Computed values

According to PET-OMat-S (machine-learned potential), CO2 (space group P42/mnm, tetragonal) (remark: doubtful: it relaxed to a cell whose proportions differ from the given one's by over 8%) has a mean atomic volume of 11 Å³/atom. Experimentally, CO2 (Pa-3) has a volume of 14.82 Å³/atom (150 K, diffraction).

At the PET-OMat-S+D3(BJ) (machine-learned potential) level, spinel CuAl5S8 shows a mean atomic volume of 17 Å³/atom.

At the PBEsol level, ScZn2Te3H (space group P-6m2, hexagonal) shows a mean atomic volume of 20 Å³/atom.

At the PET-OMAD-S (machine-learned potential) level, GeSb2Se4 (space group I-4m2, tetragonal) (at 6 gigapascals) shows a mean atomic volume of 23 Å³/atom.

At the PBE level, In5AlP2As4 (space group Cm, monoclinic) shows a mean atomic volume of 27 Å³/atom.

At the PBE+D3(BJ) level, SeO2 (space group Pmc21, orthorhombic) (under biaxial strain of +1% in the (001) plane) shows a mean atomic volume of 15 Å³/atom. Experimentally, unstrained SeO2 (P42/mbc) has a volume of 14.65 Å³/atom (173 K, diffraction).

At the r²SCAN level, ordered Zn2Ge0.5Si0.5O4 (space group I-4, tetragonal) ([110] axis strained uniaxially by +1%) shows a mean atomic volume of 12 Å³/atom.

At the rVV10 level, CoNi2Si6 (space group P-3m1) shows a mean atomic volume of 13 Å³/atom.